Calculated properties

| formula | symmetry | system | method | remark | result | experiment |
|---|---|---|---|---|---|---|
| LaScTa2O8 | Cm | - | PBEsol | - | mean La–neighbor distance (9 nearest neighbors) 2.618 angstrom; mean Sc–neighbor distance (9 nearest neighbors) 2.525 angstrom | - |
| Ge3SiO8 | P2/m | - | PBE | - | calculated bandgap energy 1.87 eV | - |
| beta-copper mercury iodide (101) surface | - | d_slab = 5.6 Å | HSE06 | - | calculated Eg^dir 2.351 eV | Cu2HgI4 (I-42m): band gap 1.96 eV (film, optical measurement) |
| TiTa2Nb2N5 | C2/m | - | PBEsol | - | formation energy -1.31 eV atom⁻¹ | - |
| hcp nickel | - | - | PBEsol | - | density of electronic states g(E) within roughly 0.2 eV on either side of the Fermi level 1.964 states/eV per atom; average band velocity magnitude at EF 2.201 10⁵ m/s; spin polarization ratio near the Fermi energy -83.28 %; maximum site-projected spin moment 0.704 Bohr magnetons | Ni (Fm-3m): ordered moment 0.6 μB (for Ni, reduced to saturation at 0 K) |
| tungsten dioxide (WO2) | R3m | sheet, 4L | PBE | - | ionization potential 6.44 eV | - |
| Ga3PAsSb | P3m1 | V_{P}^{×} center, supercell size: 24 atoms | PBEsol | - | average outward displacement of the defect's nearest neighbors -0.482 angstrom; maximum atomic displacement in the host lattice 1.826 angstrom | - |
| WNbO4 | Cmmm | (010) surface, 3.5 Å film | optB88-vdW | doubtful: it includes the strain energy of another functional's geometry | surface energy 1.61 J/m2 | - |